With r2SCAN fit to orders, we obtain for KNiCrF$_6$ [F$\bar{4}$3m] (transition: Curie) a Weiss constant from a fit to ordered spin states of 164 K, a magnon bandwidth from energy mapping of 77 meV and a spin wave stiffness coefficient from exchange constants fitted to spin configurations of 78 meV Å². Calculations on CoFe$_3$O$_6$ [R3] (transition: Curie) with r2SCAN+U fit to orders yield a Weiss constant from a fit to ordered spin states of -691 K. With r2SCAN+U+rVV10 fit to orders, we obtain for AgFe$_2$Cl$_7$ [C2/c] (transition: Néel) a Weiss constant from a fit to ordered spin states of -414 K, a magnon bandwidth from energy mapping of 38 meV and a spin-wave velocity v$_{sw}$ from exchange constants fitted to different magnetic orders of 16.4 km s⁻¹. Calculations on TiVO$_4$ [I4$_1$md] with r2SCAN+U fit to orders yield a Weiss constant from a fit to ordered spin states of 38 K. With r2SCAN+rVV10 fit to orders, we obtain for CsFeO$_2$ [I$\bar{4}$2d] (transition: Néel) a Weiss constant from a fit to ordered spin states of -2187 K, a magnon bandwidth from energy mapping of 201 meV and a spin-wave velocity v$_{sw}$ from exchange constants fitted to different magnetic orders of 63.5 km s⁻¹. With r2SCAN fit to orders, we obtain for YMnAsO [P4/nmm] (transition: Néel) a Weiss constant from a fit to ordered spin states of -2414 K. With r2SCAN+rVV10 fit to orders, we obtain for LiMn4AsTe3 [P2221] (transition: Néel) a Weiss constant from a fit to ordered spin states of -2189 K, a magnon bandwidth from energy mapping of 140 meV and a spin-wave velocity v$_{sw}$ from exchange constants fitted to different magnetic orders of 39.5 km s⁻¹. With r2SCAN fit to orders, we obtain for CsFeGeO$_4$ [I$\bar{4}$] (transition: Néel) a Weiss constant from a fit to ordered spin states of -179 K, a magnon bandwidth from energy mapping of 13 meV and a spin-wave velocity v$_{sw}$ from exchange constants fitted to different magnetic orders of 8.0 km s⁻¹. Calculations on Mn2O(PO4) [C2/c] (transition: Néel) with r2SCAN+U fit to orders yield a Weiss constant from a fit to ordered spin states of -117 K. Calculations on Ca3Fe2O5Cl2 [I4/mmm] (transition: Néel) with r2SCAN+U fit to orders yield a Weiss constant from a fit to ordered spin states of -1366 K, a magnon bandwidth from energy mapping of 122 meV and a spin-wave velocity v$_{sw}$ from exchange constants fitted to different magnetic orders of 42.3 km s⁻¹. With r2SCAN+rVV10 fit to orders, we obtain for Tl$_3$MnBr$_5$ [C2/c] (transition: Néel) a Weiss constant from a fit to ordered spin states of -40 K, a magnon bandwidth from energy mapping of 3 meV and a spin-wave velocity v$_{sw}$ from exchange constants fitted to different magnetic orders of 1.8 km s⁻¹. With r2SCAN+rVV10 fit to orders, we obtain for KTlNi$_2$Cl$_6$ [Fm$\bar{3}$m] (transition: Néel) a Weiss constant from a fit to ordered spin states of -1063 K, a magnon bandwidth from energy mapping of 219 meV and a spin-wave velocity v$_{sw}$ from exchange constants fitted to different magnetic orders of 90.9 km s⁻¹. Calculations on MnNbO$_4$ [I4$_1$md] (transition: Curie) with r2SCAN fit to orders yield a Weiss constant from a fit to ordered spin states of 157 K, a magnon bandwidth from energy mapping of 44 meV and a spin wave stiffness coefficient from exchange constants fitted to spin configurations of 20 meV Å². In experiments on MnNbO4 (rutile, P42/mnm), the Curie-Weiss temperature is -60 K (fit 78 to 295 K, magnetic susceptibility). Calculations on Ga3MoO6 [R-3] (transition: Néel) with r2SCAN+U fit to orders yield a Weiss constant from a fit to ordered spin states of -1923 K, a magnon bandwidth from energy mapping of 318 meV and a spin-wave velocity v$_{sw}$ from exchange constants fitted to different magnetic orders of 99.9 km s⁻¹. With r2SCAN+U fit to orders, we obtain for tungsten(III) fluoride (WF$_3$) [Pm$\bar{3}$m] (transition: Néel) a Weiss constant from a fit to ordered spin states of -438 K, a magnon bandwidth from energy mapping of 74 meV and a spin-wave velocity v$_{sw}$ from exchange constants fitted to different magnetic orders of 26.5 km s⁻¹. With r2SCAN+U fit to orders, we obtain for CsFe2F7 [Pmc21] (transition: Néel) a Weiss constant from a fit to ordered spin states of -503 K, a magnon bandwidth from energy mapping of 49 meV and a spin-wave velocity v$_{sw}$ from exchange constants fitted to different magnetic orders of 18.0 km s⁻¹. Calculations on potassium pentafluoromanganate(III) (K$_2$MnF$_5$) [P4/mmm] (transition: Néel) with r2SCAN+U fit to orders yield a Weiss constant from a fit to ordered spin states of -190 K. Calculations on CrH(NH$_2$)$_2$ [C2/c] (transition: Néel) with r2SCAN+rVV10 fit to orders yield a Weiss constant from a fit to ordered spin states of -650 K, a magnon bandwidth from energy mapping of 113 meV and a spin-wave velocity v$_{sw}$ from exchange constants fitted to different magnetic orders of 43.6 km s⁻¹. Calculations on Na$_2$Cr$_3$Si$_2$O$_8$ [I4] (transition: Curie) with r2SCAN+U fit to orders yield a Weiss constant from a fit to ordered spin states of -930 K. With r2SCAN+U fit to orders, we obtain for Fe$_3$CrO$_6$ [R$\bar{3}$] (transition: Curie) a Weiss constant from a fit to ordered spin states of -845 K, a magnon bandwidth from energy mapping of 108 meV and a spin wave stiffness coefficient from exchange constants fitted to spin configurations of 1515 meV Å². Calculations on trirutile nickel tantalate (transition: Curie) with r2SCAN+U fit to orders yield a Weiss constant from a fit to ordered spin states of -14 K. When NiTa2O6 (P42/mnm) is measured, the Curie-Weiss temperature is -32 K (from the magnetic susceptibility, on a powder). With r2SCAN+U fit to orders, we obtain for CsCrF$_4$ [P$\bar{6}$2m] a Weiss constant from a fit to ordered spin states of -73 K. In experiments on CsCrF4 (P-62m), the Curie-Weiss temperature is -104 K (magnetic susceptibility). Calculations on Cr2F5 [C2/c] (transition: Néel) with r2SCAN+U fit to orders yield a Weiss constant from a fit to ordered spin states of -12 K. When it is measured, the Curie-Weiss temperature is -95 K (from the magnetic susceptibility). With r2SCAN+U fit to orders, we obtain for Fe$_3$VO$_6$ [R$\bar{3}$] (transition: Curie) a Weiss constant from a fit to ordered spin states of -846 K, a magnon bandwidth from energy mapping of 217 meV and a spin wave stiffness coefficient from exchange constants fitted to spin configurations of 1127 meV Å². With r2SCAN+U fit to orders, we obtain for cobalt metaborate (CoB$_2$O$_4$) [I$\bar{4}$] (transition: Néel) a Weiss constant from a fit to ordered spin states of -19 K. With r2SCAN fit to orders, we obtain for Ca2TiReO6 [P2_1/c] (transition: Néel) a Weiss constant from a fit to ordered spin states of -644 K. Calculations on potassium monoferrite (KFeO$_2$) [Pna2$_1$] (transition: Néel) with r2SCAN+U+rVV10 fit to orders yield a Weiss constant from a fit to ordered spin states of -1330 K, a magnon bandwidth from energy mapping of 131 meV and a spin-wave velocity v$_{sw}$ from exchange constants fitted to different magnetic orders of 39.6 km s⁻¹. Calculations on RaVN2F4 [I-4m2] (transition: Néel) with r2SCAN+U fit to orders yield a Weiss constant from a fit to ordered spin states of -317 K, a magnon bandwidth from energy mapping of 54 meV and a spin-wave velocity v$_{sw}$ from exchange constants fitted to different magnetic orders of 42.8 km s⁻¹. Calculations on MgMnCl$_4$ [Fdd2] (transition: Néel) with r2SCAN+U fit to orders yield a Weiss constant from a fit to ordered spin states of -65 K, a magnon bandwidth from energy mapping of 5 meV and a spin-wave velocity v$_{sw}$ from exchange constants fitted to different magnetic orders of 2.3 km s⁻¹. With r2SCAN fit to orders, we obtain for SrCaMn$_2$O$_2$S$_2$ [P3m1] (transition: Néel) a Weiss constant from a fit to ordered spin states of -720 K. Calculations on RbVCl$_3$ [P6$_3$/mmc] (transition: Néel) with r2SCAN+U fit to orders yield a Weiss constant from a fit to ordered spin states of -515 K, a magnon bandwidth from energy mapping of 81 meV and a spin-wave velocity v$_{sw}$ from exchange constants fitted to different magnetic orders of 37.0 km s⁻¹. Calculations on MnVSe$_2$ [R3m] (transition: Néel) with r2SCAN fit to orders yield a Weiss constant from a fit to ordered spin states of -1193 K.